{"formula": "GeSi₇", "sg": "Pmm2, no. 25", "case": "Ga_Si defect (site 2 of 5), 1 out of 28", "xc": "hybrid DFT (HSE06)", "calculated widest gap near the Fermi level [eV]": 0.625, "calculated gap between filled and empty levels [eV]": 0.000}
{"formula": "Ga₃Al₄P₂As₅", "sg": "R3m, no. 160", "xc": "HISS", "calculated widest gap near the Fermi level [eV]": 1.982, "calculated gap between filled and empty levels [eV]": 1.982}
{"formula": "CsMgAgSe₂", "sg": "C2/m, no. 12", "case": "V_Ag× defect, 30 atoms/cell", "xc": "revPBE0", "remark": "doubtful", "calculated widest gap near the Fermi level [eV]": 2.166}
{"formula": "Ba₃NiO₄", "sg": "R3̄c, no. 167", "xc": "LDA+U", "calculated widest gap near the Fermi level [eV]": 1.808, "calculated gap between filled and empty levels [eV]": 1.808}
{"formula": "MgSeO₄", "sg": "Pnma, no. 62", "case": "H_O defect (site 3 of 3), 1 out of 32", "xc": "r2SCAN+D4", "remark": "doubtful", "calculated widest gap near the Fermi level [eV]": 1.630}
{"formula": "wakefieldite (YVO₄)", "case": "Ir_V defect, 1 out of 6", "expt.": "undoped YVO4 (I41/amd): band gap = 3.8 eV", "xc": "r2SCAN+rVV10", "remark": "doubtful", "calculated widest gap near the Fermi level [eV]": 1.679}
{"formula": "MnCoO4", "sg": "C2/m", "case": "Cr substituting for Mn, 1 in 6", "xc": "r2SCAN+D3(BJ)", "calculated widest gap near the Fermi level [eV]": 0.394, "calculated gap between filled and empty levels [eV]": 0.394}
{"formula": "Hg₂Zn₃Se₃Te₂", "sg": "Cm, no. 8", "case": "Mg_Zn defect (site 1 of 3), 1 out of 9", "xc": "hybrid DFT (HSE06)", "calculated widest gap near the Fermi level [eV]": 0.864, "calculated gap between filled and empty levels [eV]": 0.864}
{"formula": "Pb3CdSn3Te7", "sg": "P1", "xc": "B1WC", "remark": "doubtful: the cell may not be fully relaxed", "calculated widest gap near the Fermi level [eV]": 0.776, "calculated gap between filled and empty levels [eV]": 0.776}
{"formula": "Cd2Zn4S5Se", "sg": "Pm", "case": "Bi substituting for Cd (next to 4 S), 1 in 4", "xc": "DFT (LDA)", "calculated widest gap near the Fermi level [eV]": 1.087, "calculated gap between filled and empty levels [eV]": 0.000}
{"formula": "rocksalt CdS", "expt.": "CdS (hexagonal (wurtzite), P63mc): band gap = 2.44 eV (powder, UV-Vis diffuse reflectance)", "xc": "hybrid DFT (HSE06)", "calculated widest gap near the Fermi level [eV]": 1.239, "calculated gap between filled and empty levels [eV]": 1.239}
{"formula": "NaInP", "sg": "C2/m, no. 12", "case": "Ge_P defect, 1 out of 12", "xc": "hybrid DFT (HSE06)", "calculated widest gap near the Fermi level [eV]": 0.645, "calculated gap between filled and empty levels [eV]": 0.000}
{"formula": "MgCdZn₂Se₄", "sg": "I4̄2m, no. 121", "xc": "DFT (PBEsol)", "calculated widest gap near the Fermi level [eV]": 1.279, "calculated gap between filled and empty levels [eV]": 1.279}
{"formula": "Mg₂InVO₆", "sg": "R3, no. 146", "case": "Hf_V defect, 1 out of 4", "xc": "DFT (r2SCAN)", "calculated widest gap near the Fermi level [eV]": 2.332, "calculated gap between filled and empty levels [eV]": 0.000}
{"formula": "LiCu2TaSe4", "sg": "P-42m", "case": "W substituting for Ta, 1 in 4", "xc": "hybrid DFT (HSE06)", "calculated widest gap near the Fermi level [eV]": 1.062, "calculated gap between filled and empty levels [eV]": 0.900, "net spin moment of the cell [μB]": 1, "largest spin moment on one atom [μB]": 0.673}
{"formula": "Ba₂MgAl₂As₄", "sg": "P1̄, no. 2", "xc": "hybrid DFT (HSE06)", "calculated widest gap near the Fermi level [eV]": 0.886, "calculated gap between filled and empty levels [eV]": 0.886}